Calculated properties

formula & symmetry & measured & functional & remark & highest phonon wavenumber at q = 0 (without LO–TO splitting) [cm^-1] \\
\hline
C$_8$H$_4$N$_4$O$_2$Pb & C222$_1$ & - & r²SCAN+rVV10 & has imaginary modes; without LO-TO splitting & 3173 \\
Th3P4-type La$_3$Se$_4$ & - & - & r²SCAN+rVV10 & without LO-TO splitting & 169 \\
F5 Sr2 & Ibam & - & r²SCAN & has imaginary modes; without LO-TO splitting & 328 \\
Ge1 O5 Sr1 V1 & C2/c & - & r²SCAN+U & has imaginary modes; without LO-TO splitting & 863 \\
Ba1 Ca2 Mo2 O12 Sr3 & R3m & - & r²SCAN & has imaginary modes; without LO-TO splitting & 842 \\
Au2 Bi1 Cs4 Sb1 & Amm2 & - & r²SCAN+rVV10 & without LO-TO splitting & 168 \\
Cu3 Mn4 O12 Sr1 & Im$\bar{3}$ & - & r²SCAN+U & without LO-TO splitting & 652 \\
Zr2N2S & P63/mmc & - & r²SCAN & without LO-TO splitting & 646 \\
lanthanum fluoride sulfide (LaSF) & P6$_3$/mmc & - & r²SCAN & without LO-TO splitting & 328 \\
Cd1 Hg2 S1 Se2 & Cmc2$_1$ & - & r²SCAN+rVV10 & without LO-TO splitting & 278 \\
B3 Cs1 O9 Zn4 & P2/c & - & r²SCAN & without LO-TO splitting & 1402 \\
Ba2 Ga1 H1 O14 P4 & P$\bar{1}$ & - & r²SCAN & has imaginary modes; without LO-TO splitting & 1442 \\
Sr3MnSi2O8 & P-3m1 & - & r²SCAN+U & has imaginary modes; without LO-TO splitting & 1033 \\
Ga5 La3 Mn1 O14 & P321 & - & r²SCAN+U & without LO-TO splitting & 770 \\
CaPo & Fm-3m & - & r²SCAN+rVV10 & without LO-TO splitting & 149 \\
Mg2Zn3SeS4 & I-4m2 & - & r²SCAN & without LO-TO splitting & 401 \\
α-ThC2 & C2/c & - & r²SCAN & without LO-TO splitting & 1552 \\
La2 O9 Si1 Ti2 & C2/m & - & r²SCAN & without LO-TO splitting & 1041 \\
YRh3Si2 & Imma & - & r²SCAN & without LO-TO splitting & 437 \\
α-nickel molybdate & - & highest zone-centre phonon 961.7 cm⁻¹ (single crystal, 295 K, Raman spectroscopy) & PBEsol+U & without LO-TO splitting & 976 \\
C$_{12}$H$_{16}$N$_6$Zn & Fddd & - & r²SCAN+rVV10 & without LO-TO splitting & 3444 \\
Cr1 La1 Mn1 O8 Sr3 & Amm2 & - & r²SCAN+U & without LO-TO splitting & 790 \\
Au2 In2 S1 Se3 & C2 & - & r²SCAN+rVV10 & without LO-TO splitting & 337 \\
Ba3 P1 Sb2 & P$\bar{6}$2m & - & r²SCAN+rVV10 & without LO-TO splitting & 374 \\